Calculated properties

Calculations on C substituting for O in rutile HfO2 (space group P42/mnm) (1 in 16) with r2SCAN meta-GGA (remark: doubtful: it includes the strain energy of another functional's geometry) yield a substitution energy of 9.5 eV. Calculations on the β-sodium disulfide (11-20) surface (8.9 Å film) with DFT (PBEsol) yield an ionization energy of 4.0 eV. With HSE06@PBE, we obtain for the InGaAl2P4 (010) surface (space group Cm, #8) (9.9 Å film) a theoretical smallest direct gap of 2.082 eV. Calculations on clinopyroxene MgGeO3 (space group C2/c) with DFT (PBEsol) yield a volume of 11 Å³ per atom. Experimentally, it has a volume of 10.88 Å³/atom (293 K, diffraction).